DFT results

revTPSS predicts that the rubidium lanthanum oxide RbLaO2 [R3m, #160] has a mean electron effective mass of 0.46 electron masses.
PBEsol+D3 predicts that BeZn3Te2S2 [C2, #5] has a mean electron effective mass of 0.15 electron masses.
r2SCAN meta-GGA predicts that Ba2AuBi [Fm-3m] (on the lattice of Ba2AuSb) has a mean distance to the nearest neighbour of 3.580 Å and a mean distance from the Bi site to its 8 nearest neighbours of 3.580 Å.
BLYP+U gives the calcium lanthanum indium sulfide CaLa2InS [P4/mmm, #123] a volume of 34.0 Å³ per atom.
r2SCAN meta-GGA predicts that In5P4As [I-4m2] (remark: without LO-TO splitting) has a highest zone-center phonon frequency of 331 cm⁻¹.
r2SCAN+D4 predicts that Cd4Br5Cl3 [Pm, #6] has a volume of 27.8 Å³ per atom.
mTASK gives YGe2TaO8 [I-4m2, #119] a mean electron effective mass of 2.18 electron masses.
PET-OMat-S (machine-learned potential) gives intermetallic MnCo [Pmma, #51] (+1% biaxial strain in the (001) plane, other dimensions held) an energy relative to the unstrained cell of 2.870 meV/atom and a mean in-plane stress, positive in tension of 4.545 GPa.
TPSS gives the barium strontium calcium silicide BaSrCa2Si2 [Pmn2_1, #31] a hole mass (harmonic mean over directions) of 0.409 m_e.
r2SCAN+D4 predicts that RbNaAuSb [Ama2] has a formation energy of -0.48 eV per atom.
GGA-PBEsol predicts that LiGaSTe [Cc] (remark: without LO-TO splitting) has a highest zone-center phonon frequency of 382 cm⁻¹.
GGA-PBEsol predicts that B3PAsSb [P3m1, #156] (at 2 GPa) has a volume of 14.1 Å³ per atom.
PBE0 predicts that In5P2As3 [I-4m2, #119] has a calculated band gap of 1.28 eV. As measured, In5P2As3 (alloy, F-43m) has a band gap of 0.79 eV (film, 77 K, photoluminescence).
r2SCAN+D4 predicts that the magnesium cadmium zinc selenide MgCdZn2Se4 [P-42m, #111] has a mean electronic relative permittivity of 5.809 and a long-wavelength refractive index (mean over directions) of 2.410.
AFQMC gives Zn2SiO4 [I-42m, #121] a cohesive energy of 4.941 eV/atom.
GGA-PBEsol gives Hf2RhNiCu2Al2 [P-4m2, #115] (remark: without LO-TO splitting) a highest zone-center phonon frequency of 290 cm⁻¹.
r2SCAN+D3(BJ) gives CsKScBiTe4 [P2/m, #10] (remark: without LO-TO splitting) a highest zone-center phonon frequency of 209 cm⁻¹.
r2SCAN+D3(BJ)-ATM gives Rb2SeCl4IBr [I4mm, #107] a calculated band gap of 1.95 eV.
GGA-PBEsol gives the strontium zinc gallium germanide SrZn2GaGe [Fmm2, #42] (remark: doubtful: it relaxed to a cell whose proportions differ from the given one's by over 8%) a volume of 19.5 Å³ per atom.
MS2 predicts that the indium telluride InTe [P-3m1, #164] has a calculated band gap of 0.42 eV. In experiments on InTe (I4/mcm), the band gap is 0.22 eV (polycrystal, optical absorption).
PET-OMat-S (machine-learned potential) predicts that the scandium indium gallium oxide ScIn2GaO6 [P-6m2, #187] (remark: without LO-TO splitting) has a highest zone-center phonon frequency of 626 cm⁻¹.
HSE06 hybrid DFT predicts that the lutetium gold oxide Lu3AuO6 [P-1, #2] has a formation energy of -2.79 eV per atom.
SevenNet-l3i5 (machine-learned potential) predicts that Ca2OBrI [C2/m] has a volume of 29.3 Å³ per atom.
DSH gives Mg3ZnSeTe3 [Cm, #8] (+1.5% biaxial strain in the (100) plane, other dimensions held) a calculated band gap of 3.03 eV.
HSE06 hybrid DFT gives FeSi-type RuSi [P2_13, #198] (+0.5% uniaxial strain along [110]) a lowest optical phonon at the zone centre (negative if imaginary) of 177.2 cm⁻¹.
HSE12s gives intermetallic LaAuZn2Al [Imm2, #44] a density of states within about 0.2 eV of the Fermi level of 0.520 states/eV per atom.
BEEF-vdW predicts that the tungsten germanide WGe2 [I4/mmm, #139] (+1.5% uniaxial strain along [100]) (remark: without LO-TO splitting) has a highest zone-center phonon frequency of 260 cm⁻¹.
HSE06 hybrid DFT predicts that the lanthanum palladium copper germanide La2PdCuGe2 [P-6m2, #187] (+1.6% uniaxial strain along [1-100]) has a calculated band gap of 0.00 eV.
GGA-PBEsol predicts that KAgGa2S4 [I-42m] has a volume of 23.3 Å³ per atom.
MACE-MPA-0 (machine-learned potential) gives Rb4Pd2Se3S [Cm] a shear modulus (Hill average) of 11.41 GPa, a Young's modulus (Hill average) of 30.02 GPa, a highest zone-centre vibration of the computed cell of 273.8 cm⁻¹, an energy of mixing from Rb2PdS2 and Rb2PdSe2 in the Immm structure of 2.906 meV/atom, a Poisson's ratio (Hill average) of 0.315 and a longitudinal speed of sound in a polycrystal of 3.036 km/s.
rVV10 gives MnC2N2SeS [Cm, #8] (remark: not the ground state) a lowest optical phonon at the zone centre (negative if imaginary) of 42.17 cm⁻¹.
DFT-LDA predicts that Ga3AlN2P2 [P3m1] (+1.5% uniaxial strain along [11-20], other dimensions held) has a calculated band gap of 0.00 eV.